{"formula": "tetragonal Bi2PbTe4", "sg": "I-4m2, #119", "xc": "MACE-MPA-0 (machine-learned potential)", "V/N [Å³/atom]": 36.7}
{"formula": "monoclinic Ga4Ru3", "sg": "C2/m, #12", "case": "-1% biaxial strain in the (100) plane", "xc": "r2SCAN", "density of states within about 0.2 eV of the Fermi energy [states/eV per atom]": 0.698}
{"formula": "ferroelectric sodium nitrite", "case": "-3.6% biaxial strain in the (100) plane, other dimensions held", "xc": "GW (G0W0 from PBE)", "theoretical smallest direct gap [eV]": 6.713, "experimental value": "unstrained NaNO2 (Imm2): optical gap 3.14 eV (single crystal, 298 K, approximate, optical absorption edge)"}
{"formula": "trigonal ordered Ga0.5Al0.5N", "sg": "P3m1, #156", "xc": "PET-MAD-S 1.6 (machine-learned potential)", "relative energy E_rel (reference: Cm structure) [meV/atom]": 0.02}
{"formula": "Mo5B2Si", "sg": "I4/mcm", "case": "at 2.5 GPa", "xc": "r2SCAN", "V/N [Å³/atom]": 12.5, "experimental value": "Mo5B2Si (I4/mcm) at ambient pressure: volume 12.46 Å³/atom (diffraction)"}
{"formula": "Hg4SSeTe2", "sg": "P4/mmm", "case": "on the lattice of Cd4SSeTe2", "xc": "PBE", "average nearest-neighbor distance [Å]": 2.897, "mean distance between the mercury site and the 6 closest atoms [Å]": 2.950}
{"formula": "monoclinic VTiGeSi3", "sg": "C2, #5", "case": "-3.6% uniaxial strain along [100], other dimensions held", "xc": "PBE", "theoretical band gap [eV]": 0.00}
{"formula": "MnGaAlS4", "case": "sheet, on the lattice of MnGaAlSe4", "xc": "PBE", "average nearest-neighbor distance [Å]": 2.354, "geometric thickness (center to center of the outermost atoms) [Å]": 8.764, "d_avg (S site to first-shell neighbours) [Å]": 2.406}
{"formula": "monoclinic W2VNb", "sg": "P2/m, #10", "case": "P2/m order with 75% unlike pairs", "xc": "PBE", "density of states within about 0.4 eV of the Fermi energy [states/eV per atom]": 0.791, "energy per atom referenced to the P2/m-ordered phase with 50% unlike pairs [meV/atom]": -3.320}
{"formula": "trigonal ordered In0.5Ga0.25Al0.25N", "sg": "P3m1, #156", "case": "+2.4% uniaxial strain along [0001]", "xc": "PBE", "theoretical band gap [eV]": 0.29}
{"formula": "Cu2AuAl", "sg": "Fm-3m", "xc": "RPBE", "theoretical band gap [eV]": 0.00}
{"formula": "WMoS4", "sg": "P-6m2", "xc": "PBE+D3(BJ)", "total (electronic + ionic) dielectric constant": 12.3}
{"formula": "trigonal ZrSSe", "sg": "P3m1, #156", "xc": "HSE06", "theoretical band gap [eV]": 1.09, "experimental value": "ZrSSe (alloy, P-3m1): band gap 1.32 eV (optical absorption)"}
{"formula": "tetragonal ordered Zr0.5Ti0.5Se2", "sg": "P-4m2, #115", "xc": "PBEsol", "remark": "doubtful", "density of states within about 0.2 eV of the Fermi energy [states/eV per atom]": 0.134}
{"formula": "Hf5Zr5Pt6", "sg": "Amm2", "xc": "PBEsol", "V/N [Å³/atom]": 19.0}
{"formula": "rhombohedral ordered Sn0.4Ge0.6Se0.6Te0.4", "sg": "R3m, #160", "case": "+2.4% uniaxial strain along [010]", "xc": "PBEsol", "unit-cell parameter c [Å]": 51.14, "mass per unit volume [g cm⁻³]": 6.142, "average nearest-neighbor distance [Å]": 2.799, "smallest first-neighbour distance of tin [Å]": 2.832, "maximum distance from Sn to its first-shell neighbors [Å]": 3.125, "avg. transverse strain ε_T [%]": -0.749}
{"formula": "TiRuO3", "sg": "R3c", "case": "at 2.5 GPa", "xc": "GLLB-SC", "theoretical band gap [eV]": 1.22}
{"formula": "MgCdSe2", "sg": "R3m", "case": "+1% biaxial strain in the (10-10) plane", "xc": "r2SCAN", "lowest Γ-point phonon frequency excluding acoustic modes (imaginary reported as negative) [1/cm]": 45.39, "mean clamped-ion dielectric constant": 5.217, "zero-frequency electronic refractive index (directional average)": 2.284}
{"formula": "cubic LaFeO3", "sg": "Pm-3m", "xc": "r2SCAN", "theoretical band gap [eV]": 0.00}
{"formula": "trigonal ordered ZnS0.5Te0.5", "sg": "P3m1, #156", "case": "at 1 GPa", "xc": "Stillinger-Weber (force field)", "lowest Γ-point phonon frequency excluding acoustic modes (imaginary reported as negative) [1/cm]": 84.87}
{"formula": "ThTi2O6", "sg": "C2/m", "xc": "HSE03", "theoretical smallest direct gap [eV]": 4.681}
{"formula": "Hf2GeSiO8", "sg": "I-4", "case": "-3% uniaxial strain along [100]", "xc": "PBEsol", "unit-cell parameter c [Å]": 10.53, "mass per unit volume [g cm⁻³]": 8.210, "average nearest-neighbor distance [Å]": 1.778, "smallest first-neighbour distance of hafnium [Å]": 2.077, "maximum distance from Hf to its first-shell neighbors [Å]": 2.326, "avg. transverse strain ε_T [%]": 1.020}
{"formula": "zinc-blende Sn0.5Ge0.5", "case": "-1% biaxial strain in the (110) plane", "xc": "PET-OMat-S (machine-learned potential)", "V/N [Å³/atom]": 29.6}
{"formula": "CdMgBr4", "case": "sheet", "xc": "PBE", "IP [eV]": 7.22}